Simulation summary

TiMgF<sub>6</sub> (space group Fm-3m, cubic) was studied in DFT-PBE, where its shear modulus equals 39 GPa and its Young modulus equals 100 GPa. Within DFT (r2SCAN), AlAuTi (space group P6<sub>3</sub>/mmc, hexagonal) (without spin polarization) is found to have a shear modulus of 59 GPa and a Young modulus of 156 GPa. Tl2TeCl6 (space group P21/c) was studied in r²SCAN+rVV10, where its shear modulus equals 6 GPa and its Young modulus equals 17 GPa. YGeSi (space group Cmcm, orthorhombic) was studied in DFT (r2SCAN), where its shear modulus equals 53 GPa and its Young modulus equals 131 GPa. Within DFT-PBE, CrB<sub>2</sub> (space group P6<sub>3</sub>/mmc, hexagonal) is found to have a shear modulus of 237 GPa and a Young modulus of 557 GPa. Measurements on CrB2 (P6/mmm) find a shear modulus of 175 GPa (single crystal, 300 K, rectangular parallelepiped resonance) and a Young's modulus of 540 GPa. BaMnC<sub>2</sub>O<sub>6</sub> (space group P6<sub>3</sub>/m, hexagonal) was studied in r²SCAN+rVV10, where its shear modulus equals 12 GPa and its Young modulus equals 34 GPa. Within DFT (r2SCAN), In<sub>8</sub>RhHf<sub>2</sub> (space group P4/mmm, tetragonal) is found to have a shear modulus of 28.9 GPa and a Young modulus of 78 GPa. Within DFT (r2SCAN), AcPaO4 (space group C2/c) (no spin) is found to have a shear modulus of 47.7 GPa and a Young modulus of 119 GPa. Within DFT-PBE, MoV<sub>4</sub>BC<sub>4</sub> (space group Cmcm, orthorhombic) (without spin polarization) is found to have a shear modulus of 193 GPa and a Young modulus of 477 GPa. Within DFT (r2SCAN), V<sub>16</sub>Ta<sub>5</sub>Sc<sub>3</sub> (space group P-43m, cubic) is found to have a shear modulus of 21 GPa and a Young modulus of 59 GPa. Within DFT (r2SCAN), WGdB<sub>2</sub> (space group Pnma, orthorhombic) is found to have a shear modulus of 121 GPa and a Young modulus of 300 GPa. RuO2 (space group P42/mnm) was studied in DFT-PBE, where its shear modulus equals 99 GPa and its Young modulus equals 263 GPa. Within DFT-PBE, AlAsO4 (space group Cmmm) is found to have a shear modulus of 137 GPa and a Young modulus of 334 GPa. L21 InTiNi<sub>2</sub> was studied in DFT (r2SCAN), where its shear modulus equals 51.2 GPa and its Young modulus equals 139 GPa. RuHfSi (space group P-62m, hexagonal) was studied in DFT-PBE, where its shear modulus equals 107.2 GPa and its Young modulus equals 273 GPa. Hf4Zr2Ni3 (space group I4/mcm) was studied in DFT-PBE, where its shear modulus equals 20 GPa and its Young modulus equals 56 GPa. Within DFT (r2SCAN), Au<sub>2</sub>Gd (space group P6/mmm, hexagonal) is found to have a shear modulus of 16 GPa and a Young modulus of 44 GPa. Hg<sub>2</sub>TlSbTe<sub>4</sub> (space group R-3m, rhombohedral) was studied in r²SCAN+rVV10, where its shear modulus equals 10 GPa and its Young modulus equals 28 GPa. MoHf<sub>2</sub>Li (space group Fm-3m, cubic) was studied in DFT (r2SCAN), where its shear modulus equals 45 GPa and its Young modulus equals 121 GPa. Within r²SCAN+rVV10, SrSiP<sub>2</sub> (space group I-42d, tetragonal) is found to have a shear modulus of 31 GPa and a Young modulus of 79 GPa. Within DFT (r2SCAN), GdInF6 (space group P21/m) is found to have a shear modulus of 42 GPa and a Young modulus of 107 GPa. Within r²SCAN+rVV10, Be<sub>2</sub>LiNaN<sub>2</sub> (space group P2<sub>1</sub>, monoclinic) is found to have a shear modulus of 45 GPa and a Young modulus of 114 GPa. TaAgS<sub>3</sub> (space group Cmcm, orthorhombic) was studied in DFT (r2SCAN), where its shear modulus equals 39 GPa and its Young modulus equals 102 GPa. Within DFT (r2SCAN), Zr2CN (space group R-3m) is found to have a shear modulus of 180 GPa and a Young modulus of 436 GPa. Cr3Si-type BeMo<sub>3</sub> was studied in DFT-PBE, where its shear modulus equals 108.7 GPa and its Young modulus equals 281 GPa. MnBePr<sub>2</sub>O<sub>6</sub> (space group R-3, rhombohedral) was studied in DFT (r2SCAN), where its shear modulus equals 71 GPa and its Young modulus equals 190 GPa. SrBaS<sub>4</sub> (space group P4/nbm, tetragonal) was studied in DFT (r2SCAN), where its shear modulus equals 26.1 GPa and its Young modulus equals 66 GPa. In<sub>3</sub>Au<sub>2</sub>CuLu<sub>3</sub> (space group P-62m, hexagonal) was studied in DFT (r2SCAN), where its shear modulus equals 49 GPa and its Young modulus equals 126 GPa. CmB<sub>2</sub>C<sub>2</sub> (space group P4/mbm, tetragonal) was studied in DFT (r2SCAN), where its shear modulus equals 125.5 GPa and its Young modulus equals 304 GPa. AgMgVO4 (space group R-3) was studied in DFT (r2SCAN), where its shear modulus equals 29 GPa and its Young modulus equals 78 GPa. Within r²SCAN+rVV10, UO<sub>3</sub> (space group P-1, triclinic) is found to have a shear modulus of 42 GPa. TaTiB<sub>3</sub> (space group Cmcm, orthorhombic) was studied in DFT-PBE, where its shear modulus equals 231.5 GPa and its Young modulus equals 540 GPa.